Simulation summary

Crystal; Space group; measured; Method; Magnetic moment [Bohr magnetons per atom]
VMnCoGa; F-43m; VMnCoGa (alloy, Fm-3m): saturation moment per atom = 0.0925 μB (5 K, magnetization); DFT (r2SCAN); 0.0